Simulation summary

| crystal | space group | system | experiment | theory | result |
|---|---|---|---|---|---|
| ZrRhPdCu | Pmmm | on the lattice of ZrRhPdAu | - | r2SCAN | wavenumber of the lowest-lying optical phonon at the Brillouin zone centre (negative if imaginary) 109.9 cm⁻¹ |
| gamma-Si3N4 | Fd-3m | +2.4% uniaxial strain along [001] | unstrained Si3N4 (P63/m): thermal conductivity 29 W/(m K) (ceramic, hot-pressed sintered body), thermal conductivity 69 W/(m K) (in the basal plane, 300 K); unstrained Si3N4 (β, P63/m): thermal conductivity 180 W/(m K) (along c, individual grain in sintered ceramic, thermoreflectance microscopy) | PBEsol | wavenumber of the lowest-lying optical phonon at the Brillouin zone centre (negative if imaginary) 297.8 cm⁻¹; average κ_L at room temperature 100.8 W m⁻¹ K⁻¹; phonon thermal conductivity perpendicular to the c-axis at room temperature 103.6 W m⁻¹ K⁻¹; lattice thermal conductivity in the c direction at room temperature 95.13 W m⁻¹ K⁻¹; directionally averaged lattice thermal conductivity at room temperature without isotope scattering 103.3 W m⁻¹ K⁻¹ |